Calculated properties

HSEsol run on ordered Ba0.5Sr0.5I2 (P21/m) finished: ΔHf = -2.0 eV/atom
HSEsol run on Al2CuPN4 (I-42m) finished: calculated VBM–CBM gap = 2.9 eV
spin-polarised G0W0@HSE06 run on CdCl2-type NiI2, start: HSE06 finished: HSE06+G0W0 offset of the lowest empty d level above the conduction band minimum = 0.00 eV
r²SCAN run on CuMn (Pmna) finished: ΔHf = -0.1 eV/atom
r²SCAN run on VOF (P41212) finished: ΔHf = -2.9 eV/atom
r²SCAN run on GaCuLaBaO5 (Fmm2) finished: largest site-resolved magnetic moment = 0.55 μB, volume magnetization μ0M = 0.00 T, E(lowest non-FM order) − E(FM) = -123.3 meV per magnetic atom
r²SCAN run on Cu2MgO4 (R-3m) finished: net magnetic moment μ = 0.0 μ_B/atom
DD-r²SCANH with spin-orbit coupling run on Zn3Y3N5 (R3m) finished: DD-r²SCANH direct–fundamental gap difference Eg,dir − Eg = 0.66 eV
r²SCAN run on Bi3Sb (Pmc21) finished: density = 8.67 g/cc, ΔE vs. competing phases = 18 meV per atom, cohesive energy (E_coh) = 2.34 eV/atom, Fermi-level density of states = 0.06 per eV per atom
PBE0 run on KCO2F (P21/m) finished: calculated smallest direct gap = 7.77 eV, density = 1.97 g/cc, ΔE vs. competing phases = 18 meV per atom
r²SCAN run on K3OF (R-3) finished: density = 2.20 g/cc, cohesive energy (E_coh) = 3.07 eV/atom
HSEsol run on GaLi5Se4 (I-42m) finished: volume per atom = 20 A^3/atom
r²SCAN run on TiNiLi2O4 (Imma) finished: net magnetic moment μ = 0.0 μ_B/atom
GGA-PBE run on Ga2Zr (Cmmm) finished: calculated VBM–CBM gap = 0.0 eV
r²SCAN+rVV10 run on Sr2GeS4 (P21) finished: ΔHf = -1.7 eV/atom
GGA-PBE run on ThGeO4 (I41/amd), no spin finished: volume per atom = 15 A^3/atom; vs measured: ThGeO4 (I41/amd): volume = 14.24 Å³/atom (diffraction)
BEEF-vdW run on hexagonal La2O3 finished: ΔHf = -3.5 eV/atom; vs measured: formation enthalpy = -1799 kJ/mol (298 K)
r²SCAN run on IrSrBa2O6 (Fm-3m) finished: density = 6.87 g/cc, cohesive energy (E_coh) = 5.31 eV/atom
HSE run on Tl4CsF5 (I-4) finished: calculated VBM–CBM gap = 4.2 eV
r²SCAN run on Al6C3N2 (R-3m) finished: volume per atom = 11 A^3/atom; vs measured: volume = 11.08 Å³/atom (diffraction)
r²SCAN+rVV10 run on VCrO3 (P1) finished: volume per atom = 10 A^3/atom
r²SCAN+rVV10 run on RhTe4 (Ccce) finished: mismatch between the occupied Rh d states and those of Cu = 0.44 eV
r²SCAN run on YKCs2F6 (Fm-3m) finished: volume per atom = 21 A^3/atom; vs measured: volume = 21.06 Å³/atom (diffraction)
r²SCAN run on CuP2 (P21/c) finished: ΔHf = -0.2 eV/atom; vs measured: formation enthalpy = -121 kJ/mol (298 K)
GGA-PBE run on AuCsCl2 (R-3m) finished: volume per atom = 36 A^3/atom
HSE run on HoNaF4 (P3) finished: density = 6.09 g/cc, ΔE vs. competing phases = -37 meV per atom
GGA-PBE run on Hf (Pm-3n) finished: density = 13.15 g/cc, cohesive energy (E_coh) = 6.17 eV/atom, Fermi-level density of states = 2.58 per eV per atom; vs measured: Hf (hexagonal, P63/mmc): cohesive energy = 6.44 eV per atom; Hf (α, P63/mmc): density = 13.3 g/cm³
r²SCAN+rVV10 run on FeOHCl (P63mc) finished: volume per atom = 13 A^3/atom
r²SCAN+rVV10 run on EuCaLi4Si2 (R-3m) finished: modulus of rigidity = 30.7 GPa, elastic modulus = 74 GPa
r²SCAN+rVV10 run on spinel MgLu2Se4 finished: volume per atom = 26 A^3/atom
HSE run on Dion–Jacobson Ta2LaCsO7 finished: volume per atom = 16 A^3/atom
r²SCAN run on PdEuH2 (P4/mmm) finished: bulk modulus B = 80 GPa